DFT results

## CdZn3Se4 (P-43m)
G0W0 with spin-orbit coupling results
calculated VBM–CBM gap: 2.30 eV
experiment: CdZn3Se4 (alloy, F-43m): band gap = 2.46 eV (film, 15 K, photoluminescence)

## ordered Hg0.25Zn0.75Te (No. 31)
GW (G0W0@HSE06) results
calculated VBM–CBM gap: 1.94 eV

## TlScS2 (P63/mmc)
HSE06 results
calculated VBM–CBM gap: 1.44 eV
experiment: band gap = 1.51 eV (optical)

## chalcopyrite ZnSiAs2
HSE06+D3 results
calculated VBM–CBM gap: 1.70 eV
experiment: band gap = 1.7 eV (chalcopyrite, 298 K)

## epsilon1-Cu3Ge
r2SCAN results
calculated VBM–CBM gap: 0.00 eV

## rhombohedral FeLaO3
HSE06 results
calculated VBM–CBM gap: 3.73 eV

## Ba2HfTiO6 (P4mm)
r2SCAN results
calculated VBM–CBM gap: 2.94 eV
experiment: BaHf0.5Ti0.5O3 (alloy, amorphous): optical gap = 4.6 eV (film, spectroscopic ellipsometry)

## InCaSb (No. 129)
HSE06 with spin-orbit coupling results
calculated VBM–CBM gap: 0.00 eV

## Al4Y2Sr6O15 (No. 13)
HSE06 results
calculated VBM–CBM gap: 5.82 eV

## MnCuCs2Cl6 (No. 139)
HSE06 results
calculated VBM–CBM gap: 1.61 eV

## InAsTe3 (No. 11)
HSE06 results
calculated VBM–CBM gap: 0.00 eV

## Cu2MgIn2S5 (Cm)
HSE06 with spin-orbit coupling results
calculated VBM–CBM gap: 1.25 eV